HSE06 run on (110)-oriented tetragonal SrGeN2 surface in I-42d, 6.0 Å slab finished: VBM depth below vacuum = 4.49 eV
r2SCAN run on hcp cobalt in P63/mmc finished: mean density of states in a window of roughly ±0.4 eV centred on E_F = 0.832 states/eV per atom, spin polarisation of the electronic states near the Fermi level = -67.20 %, largest atomic spin magnetic moment = 1.795 Bohr magnetons [measured: ordered moment 1.71 μB (powder, for Co)]
HSE06 run on hexagonal YCu2Al3 in P6/mmm, Zn substituting for Al (Zn_Al), 1 in every 18 substituted finished: mean density of states in a window of roughly ±0.4 eV centred on E_F = 0.212 states/eV per atom
LDA run on ScTl5S4 in C2/m, sheet, 1 layer (remark: doubtful: the gap is so narrow that the bands may be inverted) finished: harmonic mean of the directional hole effective masses = 0.272 m0
HSE06 run on triclinic SnSiGe2 in P1, Bi substituting for Ge (Bi_Ge) (site 8 of 8), 1 in every 16 substituted finished: calculated largest energy gap near the Fermi level = 0.313 eV, calculated ε(lowest unoccupied) − ε(highest occupied) = 0.000 eV
PBEsol run on (100)-oriented tetragonal YPd2Sn2 surface in P4/nmm, 8.8 Å slab finished: vacuum work function = 4.29 eV
HSE06 run on orthorhombic Si4GeSn3 in Amm2, neutral Ge-site vacancy (V_Ge), relative to the pure elements, supercell of 32 atoms (remark: doubtful: it includes the strain energy of another functional's geometry) finished: E_f = 1.91 eV
HISS run on (11-20)-oriented rhombohedral SrMg2Rh surface in R3m, 4.6 Å slab finished: calculated bandgap = 0.00 eV
LDA run on Ag7Al3 in P1, neutral Ag vacancy (site 5 of 7), 30-atom cell finished: mean density of states in a window of roughly ±0.4 eV centred on E_F = 0.286 states/eV per atom
PBEsol run on V4Al5 in I4/mmm finished: bulk elastic modulus = 142 GPa
r2SCAN run on Au2AsPO8 in P-4 finished: bulk elastic modulus = 63 GPa
r2SCAN+rVV10 run on PtZn7 in Fm-3m finished: mean density of states in a window of roughly ±0.4 eV centred on E_F = 0.221 states/eV per atom
PBEsol run on Sr3AsSb in Pmmn (remark: without LO-TO splitting) finished: highest optical phonon frequency at Γ = 165 1/cm
r2SCAN run on Zr2ZnC, (001) film, about 9 Å thick (on the ordered crystal's own axes), with Cd for the outermost Zn finished: vacuum work function = 3.94 eV
PET-MAD-S 1.6 (machine-learned potential) run on rhombohedral Pd3NiSe6 in R3, Br substituting for Se (Br_Se) (site 1 of 2), 1 in every 24 substituted finished: substitution energy E_sub = 0.05 eV
optPBE-vdW run on (11-20)-oriented NiAs-type IrSb surface, 12.0 Å slab finished: vacuum work function = 5.00 eV